Calculated properties

compound, space group, case, theory, remark, result, experiment
MoSi2-type Au2Al, -, -, hybrid DFT (HSE06), -, calculated bandgap energy 0.0 eV, "Au2Al (phase not stated): band gap = 0 eV (metallic, no gap)"
S2 Se4 Sn1 Ti2, C2, -, rVV10, -, atomic volume 23 Å^3/atom, -
Ag5 Pt1, P-62m, -, EAM (force field), -, Hill-averaged shear modulus G_H 38.57 GPa; Young's modulus (Voigt–Reuss–Hill average) 104.6 GPa; c11 182.4 GPa; c12 104.2 GPa; c13 77.13 GPa; c33 210.0 GPa, -
PtPbS2Se, C2/m, -, rVV10, -, ΔE_f -0.2 eV per atom, -
Ag3 Ba1 Ga1, I4mm, -, optB88-vdW, -, DOS within ~0.2 eV of E_F 0.489 states/eV per atom, -
Hf1 Mn1 Nb2, Immm, -, RPA@r2SCAN, -, ΔE_f -0.1 eV per atom, -
Au2 Ga2 Mg1 Sr1, P-3m1, -, DFT (r2SCAN), without LO-TO splitting, highest-frequency Γ mode without LO–TO splitting 225 1/cm, -
Ca2 Sr1 Te3, P-3m1, -, DFT (r2SCAN), -, atomic volume 34 Å^3/atom, -
Mo1 O4 W1, P4/mmm, -, SevenNet-l3i5 (machine-learned potential), -, Γ-point frequency of the computational cell's topmost phonon branch 540.8 1/cm, -
K2 P1 Sb1 Sn2, P3m1, -, MACE-MPA-0 (machine-learned potential), -, Hill-averaged shear modulus G_H 12.81 GPa; Young's modulus (Voigt–Reuss–Hill average) 32.68 GPa; c11 45.93 GPa; c12 15.24 GPa; c13 16.17 GPa; c33 33.18 GPa, -
Mo1 O2 V1, R-3m, -, RPA@r2SCAN, doubtful: it includes the strain energy of another functional's geometry, ΔE_f -1.6 eV per atom, -
Pt3RhCu2Al6, I4mm, +2% biaxial strain in the (001) plane, optB88-vdW, -, DOS within ~0.4 eV of E_F 0.367 states/eV per atom; mean in-plane normal stress in the tension-positive convention 3.180 GPa, -
YZnGa, P63mc, at 8 GPa, HSE12, -, lowest optical phonon frequency at Γ (imaginary shown as negative) 132.2 1/cm, -
Sn5GeSi3C3, Cm, +2% biaxial strain in the (010) plane, DFT (r2SCAN), without LO-TO splitting, highest-frequency Γ mode without LO–TO splitting 546 1/cm, -
L10 TiAl, -, -, hybrid DFT (HSE06), -, atomic volume 16 Å^3/atom, -
Ni2PtTe6, R-3, -, DFT (PBEsol), -, longitudinal sound velocity v_l (polycrystalline) 3.518 km s⁻¹; transverse wave speed c_T in a polycrystalline solid 1.940 km s⁻¹; Debye temperature from elastic wave velocities 227.5 K, -
Au1 Cu1 Ni2, P4/mmm, -, EAM (force field), -, c44 63.86 GPa; polycrystalline Poisson's ratio ν (Hill average) 0.353; longitudinal sound velocity v_l (polycrystalline) 3.793 km s⁻¹; transverse wave speed c_T in a polycrystalline solid 1.808 km s⁻¹; Debye temperature from elastic wave velocities 260.1 K, -
Hf3 S2 Se1 Te3, R3, -3% biaxial strain in the (0001) plane, HSE06+D3(BJ), -, calculated bandgap energy 0.0 eV, -
Au1 B1 O2, C2/c, -, MGGAC, -, calculated bandgap energy 2.2 eV, -
Be1 Ge1 Os1, I4mm, -, N12, -, ΔE_f -0.3 eV per atom, -
CdGa2Se4, P-42m, on the lattice of ZnGa2Se4, hybrid DFT (HSE06), -, calculated bandgap energy 2.2 eV, unstrained CdGa2Se4 (I-4): band gap = 2.43 eV
Ca1 O4 Sr1, C2/m, -, DFT (PBEsol), -, mean electronic dielectric constant ε_∞ 3.385; zero-frequency electronic refractive index (directional average) 1.840, -
Al1 Mg1 Ni2, P4/mmm, +2.25% uniaxial strain along [110], DFT (r2SCAN), -, atomic volume 13 Å^3/atom, -
TaTi2Mo9, Immm, -, DFT (PBEsol), -, longitudinal sound velocity v_l (polycrystalline) 6.077 km s⁻¹; transverse wave speed c_T in a polycrystalline solid 3.123 km s⁻¹; Debye temperature from elastic wave velocities 418.1 K, -
Cl6 Mg1 Sb1 Tl1, P312, -, rVV10+SOC, doubtful: it relaxed to a cell whose proportions differ from the given one's by over 8%, bulk modulus B_0 21 GPa, -
Ba3 Ga1 O1, Pm-3m, -, OFR2, -, ΔE_f -1.2 eV per atom, -
As6 Ga7 Sb1, I-4m2, -, PET-MAD-S 1.6+D3(BJ) (machine-learned potential), -, Hill-averaged shear modulus G_H 39.59 GPa; Young's modulus (Voigt–Reuss–Hill average) 98.22 GPa; c11 122.5 GPa; c12 21.78 GPa; c13 44.93 GPa; c33 99.40 GPa, -
Cd1 Hg3 S2 Te2, Amm2, -, DFT (PBEsol), -, ΔE_f -0.2 eV per atom, -
Cu1 Pd7, Fm-3m, -, hybrid DFT (HSE06), -, ΔE_f -0.1 eV per atom, -
Hf2 Ni1 Ru3, R-3m, -, DFT (r2SCAN), -, atomic volume 15 Å^3/atom, -
ScGe, Pnma, -, DFT (r2SCAN), -, ΔE_f -0.9 eV per atom, -
Hg5 Mg1 Se2 Te4, P3m1, -, MACE-MPA-0 (machine-learned potential), -, c44 11.45 GPa; polycrystalline Poisson's ratio ν (Hill average) 0.333; longitudinal sound velocity v_l (polycrystalline) 2.846 km s⁻¹; transverse wave speed c_T in a polycrystalline solid 1.425 km s⁻¹; Debye temperature from elastic wave velocities 145.9 K, -